Calculated properties

compound & space group & case & theory & result & experiment \\
\hline
Ni$_{3}$V$_{2}$S$_{6}$ & P-31m & - & DFT-r2SCAN & net spin moment 0.2 μB per atom & - \\
NH$_{4}$P & P-1 & - & r²SCAN+D4 & net spin moment 0.0 μB per atom & - \\
S$_{5}$O$_{8}$Cl$_{6}$ & C2 & - & r²SCAN+D4 & net spin moment 0.0 μB per atom & - \\
LiSi$_{2}$B & P4$_{2}$/ncm & - & DFT-PBE & crystal density 2.33 g cm⁻³; crystal binding energy relative to isolated atoms 4.30 eV per atom; N(E$_{F}$) 0.00 per eV per atom & - \\
AgGaS$_{2}$ (silver gallium disulfide) & P-4m2 & - & DFT-HSE06 & theoretical band gap E$_{g}$ 1.8 eV & AgGaS2 (chalcopyrite, I-42d): band gap = 2.63 eV (direct) \\
NaMgCoF$_{5}$ & Cm & - & DFT-PBE & maximum on-site magnetic moment 2.40 μ_B; magnetic polarization J 0.00 T; energy of the lowest non-ferromagnetic order relative to the ferromagnetic state -5 meV per magnetic atom & - \\
CrO$_{3}$ (chromic anhydride) & Cm & - & r²SCAN+rVV10 & atomic volume 13 Å³/atom & CrO3 (Ama2): volume = 14.71 Å³/atom (diffraction) \\
Zn$_{2}$CoO$_{4}$ & Imma & - & DFT-PBE & bulk modulus 160 GPa & - \\
GaIr3Se5 & Pmn21 & - & r²SCAN+rVV10 & crystal density 10.35 g cm⁻³; energy above the lowest-energy combination of other phases 20 meV atom⁻¹; crystal binding energy relative to isolated atoms 4.79 eV per atom & - \\
TaNi$_{3}$Al$_{2}$ & Cmmm & - & DFT-r2SCAN & E$_{form}$ -0.4 eV per atom & - \\
Ag$_{2}$WTcO$_{6}$ & P2$_{1}$/c & - & r²SCAN+U & crystal density 8.48 g cm⁻³; energy above the lowest-energy combination of other phases 111 meV atom⁻¹ & - \\
IrSn$_{2}$ & Fm-3m & no spin & DFT-r2SCAN & crystal density 11.06 g cm⁻³; crystal binding energy relative to isolated atoms 4.85 eV per atom; N(E$_{F}$) 0.40 per eV per atom & - \\
Cs3TaSe4 & I-43m & - & HSEsol & atomic volume 40 Å³/atom & - \\
VO & P63/mmc & - & DFT-r2SCAN & theoretical min. direct gap 0.16 eV & - \\
AlCrO$_{3}$ & R-3 & - & r²SCANh & energy gap at the r²SCANh level 4.78 eV & - \\
Co$_{4}$Mn$_{11}$O$_{24}$ & Pmn2$_{1}$ & - & r²SCAN+U & atomic volume 10 Å³/atom & - \\